Simulation summary

Compound & Space group & System & experiment & Method & Remark & Result \\
\hline
Sn$_2$LaKO$_6$ & I$\bar{4}$2m & - & - & GGA-PBEsol & - & calculated lowest direct bandgap 1.694 eV \\
C$_4$H$_4$Cl$_2$ & P$\bar{1}$ & - & - & PBEsol+D3 & - & calculated lowest direct bandgap 2.855 eV \\
Au$_3$CuRb$_4$O$_8$ & Cm & at 1.5 GPa & - & HSE & doubtful: two programs disagree under PBEsol & calculated lowest direct bandgap 2.463 eV \\
ZnSnSSe & P3m1 & +2% (0001) biaxial strain & - & DD-RSH-CAM & - & calculated lowest direct bandgap 1.473 eV \\
Au$_2$MgSiS$_2$Se$_2$ & C2 & - & - & HSE12s & doubtful: it relaxed to a cell whose proportions differ from the given one's by over 8% & calculated lowest direct bandgap 3.311 eV; hole eff. mass (directional harmonic avg.) 0.626 mₑ \\
Ac$_2$SH$_4$ & R$\bar{3}$m & - & - & DSH & - & calculated lowest direct bandgap 3.957 eV \\
marcasite FeS2 & Pnnm & +2.4% uniaxial strain along [010] & - & HSE & - & calculated lowest direct bandgap 2.907 eV \\
C2HCl5 & Pnma & at 1 GPa & - & HSE06+D3 & - & calculated lowest direct bandgap 6.251 eV \\
AuAlSTe & I212121 & - & - & HSE & - & calculated lowest direct bandgap 1.142 eV \\
AgNaC$_2$N$_2$ & R$\bar{3}$m & - & - & LAK & - & calculated lowest direct bandgap 2.986 eV \\
NiMoF6 & R-3 & -1.2% uniaxial strain along [0001] & - & GW (G0W0 from r2SCAN) & - & calculated lowest direct bandgap 2.741 eV \\
Sr3Sb2O8 & R-3m & +2% biaxial strain in the (0001) plane & - & PBE0 & - & calculated lowest direct bandgap 5.132 eV \\
YScAl2N4 & I-4m2 & - & - & GGA-PBEsol & - & calculated lowest direct bandgap 0.921 eV \\
B$_2$PAs & R3m & under biaxial strain of +2.4% in the (10$\bar{1}$0) plane, other dimensions fixed & - & GW (G0W0 from PBEsol) & - & calculated lowest direct bandgap 3.380 eV \\
Bi$_2$Mg$_2$SrO$_8$ & R$\bar{3}$ & - & - & r²SCAN & - & calculated lowest direct bandgap 1.282 eV \\
GaCuMg$_2$Se$_4$ & I$\bar{4}$ & at 6 GPa & - & LDA+U & - & calculated lowest direct bandgap 1.561 eV \\
Nb$_2$PdO$_6$ & C2/m & - & - & PBE0 & doubtful: a missing or small moment may come from starting with too little spin, or none & calculated lowest direct bandgap 2.864 eV \\
Ba2MgMoO6 & Fm-3m & - & band gap = 2.7 eV (powder, diffuse reflectance) & HSE & - & calculated lowest direct bandgap 3.544 eV; median optical excitation energy 9.466 eV \\
BaCu2Se2 & Pnma & +2.4% biaxial strain in the (001) plane & unstrained BaCu2Se2 (Pnma): band gap = 1.63 eV (diffuse reflectance) & r²SCAN & - & calculated lowest direct bandgap 0.968 eV \\
SnCaSb$_2$O$_8$ & C2/m & - & - & HSE & - & calculated lowest direct bandgap 2.479 eV \\
K$_4$CuAgSbBi & Cm & - & - & GGA-PBEsol & - & calculated lowest direct bandgap 1.220 eV \\
α-CF4 & C2/c & +0.5% biaxial strain in the (001) plane & - & MN12-SX & - & calculated lowest direct bandgap 11.84 eV \\
Mg6Te5Se & C2/m & - & - & BLYP & - & calculated lowest direct bandgap 0.564 eV \\
gamma-GaSe & R3m & at 1.5 GPa & GaSe (R3m) at ambient pressure: band gap = 2.01 eV (295 K, photoluminescence peak) & DD-r2SCANH & - & calculated lowest direct bandgap 2.004 eV \\